Calculated properties

Q: What does revTPSS give for CSZr₂ MAX phase (+2.4% (112̄0) biaxial strain)?
A: The density of states within about 0.2 eV of the Fermi energy is 0.203 states/eV per atom.

Task: estimate the SevenNet-0 (machine-learned potential) result for MgCaZn2O4 [P-42m].
Answer: enthalpy of formation -2.06 eV atom⁻¹

Task: estimate the GGA-PBEsol result for Ba2ZrSnO6 [Fm-3m].
Answer: mean atomic volume 14.4 Å^3/atom

Q: What does LDA give for BN [Fmm2, orthorhombic] ((010) biaxial strain, ε_∥ = +2.4%, ε_⊥ = 0)?
A: The lowest q = 0 optical phonon frequency ν_opt (minus sign if imaginary) is 741.8 cm-1.

Task: estimate the PBE+D3(BJ) result for As₃Li₂ [C2/m, monoclinic].
Answer: average of the 2 shortest interatomic distances from the As site 2.436 Å

Task: estimate the PET-OMat-S (machine-learned potential) result for Cu₃Ni₃Sb₂ [Pmm2, orthorhombic].
Answer: incompressibility 132 GPa

Task: estimate the r²SCAN result for ILi [Fm3̄m, cubic] (at p = 4 GPa).
Answer: mean atomic volume 23.6 Å^3/atom
When ILi (Fm-3m) at ambient pressure is measured, the volume is 27.00 Å³/atom (diffraction).

Task: estimate the GGA-PBEsol result for Al₂MgO₄ [Imma, orthorhombic].
Answer: G_VRH 119.4 GPa and modulus of elasticity (Hill average) 299.3 GPa
In the lab, Al2MgO4 (spinel, Fd-3m) shows a shear modulus of 110 GPa (298 K) and a Young's modulus of 238 GPa (ceramic, 298 K).

Task: estimate the GGA-PBE result for AsNbPTa [Pc, monoclinic] (-0.8% (010) biaxial strain).
Answer: mean atomic volume 16.6 Å^3/atom

Task: estimate the rev-vdW-DF2 result for ReS₄Sn [P3m1, trigonal].
Answer: net magnetic moment μ 0.14 Bohr magnetons per atom

Task: estimate the MACE-MPA-0 (machine-learned potential) result for AlCo₄Ti [F4̄3m, cubic].
Answer: G_VRH 71.97 GPa, modulus of elasticity (Hill average) 192.1 GPa, second-order elastic constant C11 268.8 GPa, second-order elastic constant C12 155.6 GPa, second-order elastic constant C44 84.51 GPa and Hill-averaged Poisson ratio 0.334

Task: estimate the SCAN result for AlLa₂O₆Sc [R3̄, rhombohedral] ((0001) biaxial strain, ε_∥ = +1.6%, ε_⊥ = 0).
Answer: calculated E_g 4.81 eV

Q: What does GGA-PBEsol give for AlB2-type B₂Hf (+0.8% (0001) biaxial strain)?
A: The mean atomic volume is 9.8 Å^3/atom.
In the lab, unstrained B2Hf (P6/mmm) shows a volume of 9.90 Å³/atom (diffraction).

Q: What does PET-OMat-S (machine-learned potential) give for N₂NbTa [P6̄m2, hexagonal]?
A: The mean atomic volume is 11.0 Å^3/atom.

Q: What does GGA-PBE give for AlMoTi₂ [Fm3̄m, cubic] (remark: without LO-TO splitting)?
A: The highest phonon wavenumber at q = 0 (without LO–TO splitting) is 329 cm-1.

Task: estimate the GGA-PBEsol result for HfO₂PbS [P4/mmm, tetragonal] (at p = 3 GPa).
Answer: calculated minimum direct energy gap 1.403 eV

Task: estimate the SevenNet-l3i5 (machine-learned potential) result for FePd₂Pt [Pmmm, orthorhombic] (uniaxial strain ∥ [010]: -1.6%).
Answer: mean atomic volume 14.6 Å^3/atom

Q: What does CHGNet 0.3.0+D3(BJ) (machine-learned potential) give for BaO₆SrTi₂ [Amm2, orthorhombic] (+1% (010) biaxial strain)?
A: The mean atomic volume is 12.8 Å^3/atom.

Task: estimate the PBE+D3(BJ) result for BiSb₃Se₄Te₂ [Pm, monoclinic] ((001) biaxial strain, ε_∥ = +3%, ε_⊥ = 0) (remark: doubtful).
Answer: harmonic mean of the directional hole effective masses 0.194 m₀

Q: What does revPBE give for vacancy-ordered double perovskite Cs₂I₆Te?
A: The calculated minimum direct energy gap is 1.786 eV.

Task: estimate the GGA-PBEsol result for Cu₂S₄TaTl [Ama2, orthorhombic] (+2.4% (001) biaxial strain).
Answer: lattice constant a 7.463 Å, unit-cell edge length b 18.40 Å, length of lattice vector c 5.471 Å, mass per unit volume 5.665 g/cm^3, mean nearest-neighbour distance 2.395 Å and minimum first-shell coordination distance d_min of Tl 3.061 Å
In experiments on Cu2S4TaTl (Ama2), a = 7.387, b = 18.092, c = 5.523 Å (diffraction, on the paper's own axes).

Q: What does GGA-PBEsol give for BInNSb [R3m, rhombohedral] (uniaxial strain ∥ [112̄0]: -0.75%)?
A: The lattice constant a is 3.617 Å, the length of lattice vector c is 18.11 Å, the mass per unit volume is 6.377 g/cm^3, the mean nearest-neighbour distance is 1.883 Å, the minimum first-shell coordination distance d_min of N is 1.515 Å and the maximum distance from N to its first-shell neighbors is 1.515 Å.

Q: What does GGA-PBEsol give for AlGaP₂ [P3m1, trigonal]?
A: The harmonic mean of the directional hole effective masses is 0.297 m₀.

Task: estimate the PET-OMAD-S+D3(BJ) (machine-learned potential) result for Ga₄SSe₃ [P3m1, trigonal].
Answer: enthalpy of formation -0.56 eV atom⁻¹